Computed values

When SnPtBa (space group P-6m2) is calculated with PET-MAD-S 1.6 (machine-learned potential), the volume is 30.2 Å³/atom.
When CdAg4SrO4 (space group C2) is calculated with PBEsol (remark: doubtful: it relaxed to a cell whose proportions differ from the given one's by over 8%), the volume is 15.9 Å³/atom.
We ran LDA on PbAg2SbI (space group P3m1) and found that its volume is 27.7 Å³/atom.
When Pd4GeSi3 (space group Pm) (+3.6% biaxial strain in the (001) plane) is calculated with PBE, the volume is 16.1 Å³/atom.
We ran rev-vdW-DF2 on Hf2PtS4Se2 (space group P-3m1) and found that its volume is 21.7 Å³/atom.
When PtSn3Se8 (space group C2/m) (+0.5% biaxial strain in the (001) plane) is calculated with rev-vdW-DF2, the volume is 25.2 Å³/atom.
When zinc-blende HgSe (space group F-43m) (+2.4% biaxial strain in the (111) plane) is calculated with PBE, the volume is 31.6 Å³/atom. Measurements on unstrained HgSe (F-43m) find a volume of 27.98 Å³/atom (diffraction).
When Mo3W (space group Cmmm) (-4.5% uniaxial strain along [010]) is calculated with PET-OMAD-S (machine-learned potential), the volume is 15.2 Å³/atom.
When PbZn (space group P-6m2) is calculated with PBEsol, the volume is 23.6 Å³/atom.
When SnHfS2Se2 (space group Pm) (at 4 GPa) is calculated with PBE+D3(BJ), the volume is 21.7 Å³/atom.
We ran MACE-MPA-0 (machine-learned potential) on Al8C3N4 (space group R-3m) and found that its volume is 11.4 Å³/atom. Experiment gives it a volume of 10.93 Å³/atom (diffraction).
We ran PET-OMAD-S+D3(BJ) (machine-learned potential) on HgZnS2 (space group P3m1) and found that its volume is 21.4 Å³/atom.